Calculated properties

Cu6Hg3As4S12 (space group R3, No. 146), +1.5% uniaxial strain along [0001] by PBEsol → volume 20 Å³ per atom; vs expt.: unstrained Cu6Hg3As4S12 (R3): volume = 20.43 Å³/atom (diffraction)
hexagonal Mg2Ni, -2% uniaxial strain along [0001] by EAM (force field) (remark: doubtful: it relaxed to a cell whose proportions differ from the given one's by over 8%) → volume 19 Å³ per atom; vs expt.: unstrained Mg2Ni (P6222): volume = 17.17 Å³/atom (diffraction)